Calculated properties

When GaAs (F-43m) is measured, the density is 5.32 g/cm³ (cubic, 298 K) and a = 5.653 Å (cubic). At the GGA-PBEsol level, gallium monoarsenide shows a density ρ of 5.289 g/cm3, an average nearest-neighbor distance of 2.452 Å, a lattice parameter a of 5.663 Å and an As-site bond length averaged over the 4 nearest neighbours of 2.452 Å.
Experimentally, MgTe (F-43m) has a = 6.42 Å (zincblende). Experimentally, MgTe (wurtzite, P63mc) has a density of 3.85 g/cm³. At the GGA-PBE level, magnesium telluride [F-43m] shows a density ρ of 3.664 g/cm3, an average nearest-neighbor distance of 2.817 Å, a lattice parameter a of 6.506 Å and a Te-site bond length averaged over the 4 nearest neighbours of 2.817 Å.
At the GGA-PBE level, SrPbIr₂O₆ [Pmn2₁] shows a density ρ of 10.13 g/cm3, an average nearest-neighbor distance of 2.124 Å, a lattice parameter a of 7.935 Å, a lattice parameter b of 5.701 Å, a unit-cell parameter c of 5.617 Å and an Ir-site bond length averaged over the 6 nearest neighbours of 2.053 Å.
When SiC (phase not stated) is measured, the density is 3.16 g/cm³ (ceramic, 293 K, sintered). At the GGA-PBEsol level, carborundum [P-6m2] shows a density ρ of 3.720 g/cm3, an average nearest-neighbor distance of 2.081 Å, a lattice parameter a of 2.839 Å, a unit-cell parameter c of 2.564 Å and a minimum distance from Si to any other atom of 2.081 Å.
At the GGA-PBE level, PdAu₆BiIn₂ [P3m1] shows a density ρ of 13.04 g/cm3, an average nearest-neighbor distance of 2.800 Å and a Bi-site bond length averaged over the 11 nearest neighbours of 3.235 Å.
At the r²SCAN level, Hg₅Se₄Te [I-4m2] shows a density ρ of 7.793 g/cm3, an average nearest-neighbor distance of 2.703 Å, a lattice parameter a of 4.450 Å, a unit-cell parameter c of 31.13 Å and a Hg-site bond length averaged over the 4 nearest neighbours of 2.716 Å.
At the GGA-PBEsol level, Al₂NP [P-4m2] shows a density ρ of 2.783 g/cm3, an average nearest-neighbor distance of 2.058 Å, a lattice parameter a of 3.477 Å, a unit-cell parameter c of 4.883 Å and an Al-site bond length averaged over the 4 nearest neighbours of 2.136 Å.
As measured, HMnO2 (Pnma) has a density of 4.2 g/cm³ (groutite, given as specific gravity) and a = 10.667, b = 2.871, c = 4.554 Å (groutite (diaspore type), 298 K, Pnma setting, diffraction, on the paper's own axes). According to GGA-PBE, groutite (HMnO₂) (remark: doubtful: the cell's symmetry or starting geometry may have kept it from a lower structure) has a density ρ of 4.261 g/cm3, an average nearest-neighbor distance of 1.380 Å, a lattice parameter a of 9.628 Å, a lattice parameter b of 3.164 Å, a unit-cell parameter c of 4.501 Å and a Mn-site bond length averaged over the 6 nearest neighbours of 2.036 Å.
As measured, Ta2O5 (rhombic) has a density of 8.2 g/cm³. According to DFT-LDA, ditantalum pentoxide [Pmmn] has a density ρ of 7.770 g/cm3, an average nearest-neighbor distance of 1.917 Å, a lattice parameter a of 3.810 Å, a lattice parameter b of 12.92 Å, a unit-cell parameter c of 3.837 Å and a minimum distance from Ta to any other atom of 1.889 Å.
In the lab, unstrained PbF2 (fluorite, Fm-3m) shows a density of 7.79 g/cm³ (single crystal, 300 K, X-ray density). At the GGA-PBE level, fluorite-type plumbous fluoride (-2.4% biaxial strain in the (001) plane) shows a density ρ of 7.762 g/cm3, an average nearest-neighbor distance of 2.574 Å, a min. Pb–1NN distance of 2.574 Å, a longest Pb–X distance (X = first-shell neighbor) of 2.574 Å and a perpendicular strain ε⊥ along the (001) normal of 2.357 %.
Experimentally, AgGaS2 (chalcopyrite, I-42d) has a density of 4.7 g/cm³ (298 K). According to GGA-PBEsol, silver gallium disulfide [R3m] has a density ρ of 5.406 g/cm3, an average nearest-neighbor distance of 2.415 Å, a lattice parameter a of 3.554 Å, a unit-cell parameter c of 20.36 Å and a minimum distance from Ag to any other atom of 2.373 Å.
Experimentally, GeO2 (P41212) has a = 4.99, c = 7.06 Å (α-cristobalite type). Experimentally, GeO2 (amorphous, vitreous) has a density of 3.637 g/cm³ (298 K). According to GGA-PBEsol, alpha-cristobalite GeO2 [P41212] has a density ρ of 3.899 g/cm3 and a lattice parameter a of 4.981 Å.